Computed values

| Compound | Symmetry | Theory | Result | experiment |
|---|---|---|---|---|
| Mn₅Se₈ | No. 216 | HSE06 | calculated bandgap Eg for a single spin orientation 2.53 eV | - |
| Sc₂AuSe | No. 63 | r2SCAN | product of resistivity and electron mean free path along the least favourable axis 100 ×10⁻¹⁶ Ω m² | - |
| SrCaBiAmO₆ | No. 2 | r2SCAN | electric field gradient Vzz at Sr -4.54 ×10²¹ V/m²; quadrupole asymmetry parameter for strontium 0.38; magnitude of e²qQ/h at the Sr site 33.4 MHz; highest ν_NQR(Sr) 5.51 MHz; electric field gradient Vzz at Ca -3.75 ×10²¹ V/m²; quadrupole asymmetry parameter for calcium 0.42 | - |
| FrAlO₂ | No. 227 | r2SCAN | enthalpy of formation -2.7 eV/atom | - |
| Cs₂Rb₂TeSe | No. 99 | r2SCAN+rVV10 | 5p orbital population per Cs atom (occupied states) 6.0; DOS-weighted average of E − E_VBM over occupied Cs 5p states -8.49 eV; 4p orbital population per Rb atom (occupied states) 6.0; DOS-weighted average of E − E_VBM over occupied Rb 4p states -10.90 eV; 5s orbital population per Te atom (occupied states) 1.8; DOS-weighted average of E − E_VBM over occupied Te 5s states -8.75 eV | - |
| Ca₃GaN | No. 221 | r2SCAN | ε′(633 nm) 1.3; ε2 at 633 nm 5.0 | - |
| cubic Laves phase ScAl₂ | - | r2SCAN | cell volume per atom 18 Å³ per atom | - |
| Ti4VRh3 | I4/mmm | r2SCAN | ħω_p 2.49 eV; RMS Fermi velocity 3.18 ×10⁵ m/s; electrical resistivity times electron MFP 27.7 ×10⁻¹⁶ Ω m²; smallest principal plasma frequency 1.92 eV; largest intraband plasma frequency 2.73 eV; ρ × λ (best axis) 23.4 ×10⁻¹⁶ Ω m² | - |
| ZrPd₂Al₅ | No. 139 | r2SCAN | calculated band gap Eg 0.0 eV | - |
| Ir2Cu3 | R-3m | r2SCAN | DOS at EF with SOC 0.59 per eV per atom; cohesive energy with SOC 4.83 eV/atom | - |
| CoTc₂O₈ | No. 164 | r2SCAN+U+rVV10 | in-plane electron effective mass m*ab 5.2 m_e; me* along c 25 m_e | - |
| Cs2Pu2ZrS6 | C2/m | r2SCAN+rVV10 shifted to the HSE06 gap | index of refraction at 589 nm almost perpendicular to the ab-plane 2.16; index of refraction at 23° to the a-axis for a wavelength of 589 nm 2.55; 589 nm refractive index along an indicatrix axis inclined at 23° to b 2.64 | - |
| Rb₆TcP₄ | No. 186 | HSE06 | calculated band gap Eg 0.0 eV | - |
| Sr₂Ag₃Ga₄Al | No. 115 | r2SCAN | enthalpy of formation -0.3 eV/atom | - |
| BiGaTe₃ | No. 11 | r2SCAN+rVV10 | linear pressure coefficient of Eg -6.2 meV/GPa; calculated slope of Eg versus the natural logarithm of volume 0.12 eV; calculated change in the smallest direct energy gap per unit volumetric strain 0.13 eV; bulk modulus 19.7 GPa | - |
| SrRu₂Zn₂B | No. 123 | r2SCAN | interband imaginary permittivity ε″ at 3 eV 11; interband imaginary permittivity ε″ at 5 eV 4.3 | - |
| Mn₂Sb₃O₆Cl | No. 13 | r2SCAN+U+rVV10 | 3d orbital population per Mn atom (occupied states) 5.2; DOS-weighted average of E − E_VBM over occupied Mn 3d states -2.59 eV; 5s orbital population per Sb atom (occupied states) 1.5; DOS-weighted average of E − E_VBM over occupied Sb 5s states -6.90 eV; 5p orbital population per Sb atom (occupied states) 1.6; DOS-weighted average of E − E_VBM over occupied Sb 5p states -4.23 eV | - |
| NbRhPdCu | No. 119 | r2SCAN | 3d orbital population per Cu atom (occupied states) 9.7; barycentre of the filled part of the Cu 3d band referenced to the Fermi energy -2.95 eV | - |
| LaPdScSe₃ | No. 11 | r2SCAN | average QTAIM charge of La 1.78 e; average QTAIM charge of Pd -0.26 e; average QTAIM charge of Sc 1.76 e; average QTAIM charge of Se -1.09 e | - |
| ScFeCo₂ | No. 166 | r2SCAN | compression modulus 146 GPa | - |
| MnPtTe4 | C2/m | r2SCAN+rVV10 | 3d orbital population per Mn atom (occupied states) 5.5; barycentre of the filled part of the Mn 3d band referenced to the Fermi energy -3.46 eV; 5d orbital population per Pt atom (occupied states) 8.9; barycentre of the filled part of the Pt 5d band referenced to the Fermi energy -4.19 eV; 5s orbital population per Te atom (occupied states) 1.9; barycentre of the filled part of the Te 5s band referenced to the Fermi energy -11.68 eV | - |
| Fe₂RhPt₂ | No. 12 | r2SCAN | electric field gradient Vzz at Fe -2.11 ×10²¹ V/m²; quadrupole asymmetry parameter for iron 0.56; electric field gradient Vzz at Rh -4.09 ×10²¹ V/m²; quadrupole asymmetry parameter for rhodium 0.91 | - |
| Y6AgS5 | C2/m | r2SCAN | enthalpy of formation -1.9 eV/atom | - |
| Rb₄LaNp₃S₈ | No. 166 | r2SCAN+rVV10 | CBM effective mass 0.55 m_e | - |
| Cd₅(BO₃)₃F | No. 8 | r2SCAN | cell volume per atom 12 Å³ per atom | volume 12.13 Å³/atom (293 K, diffraction) |
| YScS | No. 59 | r2SCAN | interband imaginary permittivity ε″ at 3 eV 6.1; interband imaginary permittivity ε″ at 5 eV 4.7 | - |
| Pd₁₅Sn₄Sb | No. 123 | r2SCAN | 5s orbital population per Sb atom (occupied states) 1.6; barycentre of the filled part of the Sb 5s band referenced to the Fermi energy -10.13 eV; 5p orbital population per Sb atom (occupied states) 3.0; barycentre of the filled part of the Sb 5p band referenced to the Fermi energy -5.15 eV | - |
| LuV₂Al₂₀ | No. 227 | r2SCAN | cell volume per atom 16 Å³ per atom | volume 16.61 Å³/atom (diffraction) |
| MgWO4 | I41/amd | r2SCAN | calculated lowest direct bandgap including spin-orbit interaction 4.95 eV | MgWO4 (wolframite, P2/c): band gap 4.06 eV (direct, optical absorption) |
| Cd₂Si₂As₃P | No. 5 | r2SCAN shifted to the HSE06 gap | static refractive index n(0) 3.21; ε_inf 10.3; index of refraction n for 589 nm light 3.81; long-wavelength refractive-index anisotropy 0.035; Δn at 589 nm 0.033; threshold energy for direct absorption of 1 per micrometer 2.00 eV | - |
| bertrandite Be₄Si₂O₇(OH)₂ | - | r2SCAN | density of states effective mass for electrons 0.53 m_e; Nc at room temperature 9.6e+18 cm⁻³; ΔE to next CB 2.01 eV; hole effective mass mp* 4.4 m_e; hole DOS effective mass 10 m_e; valence band effective density of states Nv at room temperature 7.9e+20 cm⁻³ | - |
| Ba₆Mn₅O₁₆ | No. 64 | r2SCAN+U | cell volume per atom 14 Å³ per atom | volume 13.88 Å³/atom (diffraction) |